crystal	space group	case	functional	remark	result	measured
Nb₂TaC₃	Cm	-	LAK	doubtful: it includes the strain energy of another functional's geometry	ΔH_f -0.20 eV atom⁻¹	-
CuPt-ordered Ga2AsSb	R3m	-	WC	doubtful	D(E) averaged from about 0.2 eV below to about 0.2 eV above E_F 0.037 states/eV per atom	-
Ti₂HfBa₃O₉	Pmm2	+1.6% [010] uniaxial strain	DFT (PBE)	-	mean atomic volume 13.9 A^3/atom	-
ScBN₂	P-6m2	-	optB86b-vdW	-	mean atomic volume 10.9 A^3/atom	-
Pd (palladium)	-	-	DFT-LDA	-	D(E) averaged from about 0.2 eV below to about 0.2 eV above E_F 2.061 states/eV per atom; mean Fermi speed 3.061 10⁵ m/s; G_Hill 57.05 GPa; Young's modulus (Voigt–Reuss–Hill average) 157.8 GPa; second-order elastic constant C11 270.8 GPa; second-order elastic constant C12 203.1 GPa	shear modulus 43 GPa (polycrystal, 298 K, coarse-grained, ultrasonic), Young's modulus 121 GPa, C11 227.1 GPa (fcc, 298 K), C12 176.04 GPa (single crystal, 300 K)
RuPt₂CoSi₄	Pm	at p = 6 GPa	r2SCAN meta-GGA	-	a 5.394 Å; unit-cell edge length b 3.272 Å; unit-cell edge length c 6.085 Å; mass density 10.24 g cm⁻³; avg. NN distance r_NN 2.332 Å	-
Hg2ZnS2Se	P3m1	-	DFT (PBE)	-	a 4.151 Å; unit-cell edge length c 10.34 Å; mass density 6.559 g cm⁻³; avg. NN distance r_NN 2.515 Å; shortest center-to-vertex distance in the S coordination polyhedron 2.481 Å; longest S–neighbour distance in the first coordination sphere 2.584 Å	-
Ni₂HfSb	P6₃/mmc	(11-20) biaxial strain, ε = +1.5%	DFT (PBE)	-	mean atomic volume 16.2 A^3/atom	-
ordered GaP₀.₅As₀.₅	Cm	(100) biaxial strain, ε = -3%	HSE06@PBE	-	calculated bandgap 1.43 eV	unstrained GaP0.5As0.5 (alloy, F-43m): band gap 2.0 eV (300 K)
Ta₃C₂Si	P-3m1	-	DFT (PBEsol)	-	D(E) averaged from about 0.2 eV below to about 0.2 eV above E_F 0.452 states/eV per atom	-
FeI₃O₉	P6₃	+2.4% [0001] uniaxial strain	optB88-vdW	not the ground state; doubtful	magnetization M 0.38 Bohr magnetons per atom	-
ordered Si₀.₅Ge₀.₅	P-6m2	(10-10) biaxial strain, ε = -1%	r2SCAN meta-GGA	-	mean atomic volume 21.0 A^3/atom	-
Ni-diopside (NiCaSi₂O₆)	-	-	r2SCAN meta-GGA	doubtful: it includes the strain energy of another functional's geometry	ΔH_f -2.81 eV atom⁻¹	-
GaB₂N₂P	P3m1	-	MACE-MPA-0 (machine-learned potential)	-	second-order elastic constant C44 98.37 GPa; VRH Poisson's ratio 0.312; empirical Vickers hardness estimate 11.87 GPa; longitudinal wave speed c_L in a polycrystal 8.245 km s⁻¹; polycrystalline shear wave velocity 4.309 km s⁻¹; Debye temperature derived from elastic moduli 670.0 K	-
Janus SnSSe	P3m1	+1% biaxial strain in the (0001) plane	r2SCAN+D3(BJ)	-	energy difference ΔE with respect to the unstrained lattice 2.188 meV atom⁻¹; average of the two in-plane principal stresses (tension taken as positive) 1.418 GPa	-
PtTiSi	F-43m	lattice fixed to that of TiNiSi	PET-OMat-S (machine-learned potential)	-	longitudinal wave speed c_L in a polycrystal 6.569 km s⁻¹; polycrystalline shear wave velocity 2.838 km s⁻¹; Debye temperature derived from elastic moduli 391.8 K	-
trigonal tellurium	P3₁21	+1.5% (11-20) biaxial strain, out-of-plane dimension fixed	PBE+D3(BJ)	-	calculated bandgap 0.00 eV	unstrained Te (P3221): band gap 0.33 eV (single crystal, 10 K, absorption edge fitted with exciton theory)
Li3Fe3TeO8	R-3m	+0.8% uniaxial strain along [0001]	r2SCAN+rVV10	-	calculated bandgap 0.00 eV	-
Nb₅TaAsP₅	Cm	-	PET-MAD-S 1.6 (machine-learned potential)	-	wavenumber of the lowest-lying optical phonon at the Brillouin zone centre (negative if imaginary) 107.0 1/cm	-
Ir₂RuSc₃P₃	Amm2	(010) biaxial strain, ε = +2%	r2SCAN meta-GGA	-	D(E) averaged from about 0.2 eV below to about 0.2 eV above E_F 0.458 states/eV per atom; energy difference ΔE with respect to the unstrained lattice 13.16 meV atom⁻¹; average of the two in-plane principal stresses (tension taken as positive) 6.901 GPa	-
Sn₃Hf₃N₈	R-3m	lattice fixed to that of Ge₃Sn₃N₈	DFT (PBE)	-	calculated min. direct gap 2.487 eV	-
ordered Si₀.₁₂₅Ge₀.₈₇₅	P3m1	-1.5% [0001] uniaxial strain	GFN1-xTB (tight binding)	-	mean atomic volume 23.8 A^3/atom	-
InLiC₁₂	P6/mmm	-	GFN1-xTB (tight binding)	without LO-TO splitting	highest-frequency Γ mode without LO–TO splitting 1420 1/cm	-
RuMo	P4/mmm	-	PET-OMat-S (machine-learned potential)	without LO-TO splitting	highest-frequency Γ mode without LO–TO splitting 199 1/cm	-
NbZrSi₂	Pmc2₁	-	DFT (PBE)	-	ΔH_f -0.74 eV atom⁻¹	-
MoTaSe₄	-	sheet, uniaxial strain of +2% in the sheet plane, transverse to the shortest primitive vector, no Poisson relaxation	DFT (PBEsol)	-	D(E) averaged from about 0.2 eV below to about 0.2 eV above E_F 0.589 states/eV per atom; energy difference ΔE with respect to the unstrained lattice 3.272 meV atom⁻¹; uniaxial stress (tension positive) 1.918 N/m	-
VTiNb₂Se₈	C2/m	-	AM05	-	magnetization M 0.16 Bohr magnetons per atom	-
ZnPbSeTe	R3m	-	DFT-LDA	without LO-TO splitting	highest-frequency Γ mode without LO–TO splitting 199 1/cm	-
Cu (copper)	-	-	optB88-vdW	-	D(E) averaged from about 0.2 eV below to about 0.2 eV above E_F 0.288 states/eV per atom; mean Fermi speed 11.42 10⁵ m/s	-
MnFeNi6	P4/mmm	+1.6% uniaxial strain along [001], other dimensions held	DFT (PBE)	-	magnetization M 1.26 Bohr magnetons per atom	-
W2Mo2Se5Te3	P3m1	+1.2% shear strain between [11-20] and [1-100]	PBE+D3(BJ)	doubtful: the gap is so narrow that the bands may be inverted	direction-averaged hole mass m_h (harmonic mean) 1.188 mₑ	-
Li2H	P-3m1	-	PBE+D3	-	mean atomic volume 10.9 A^3/atom	-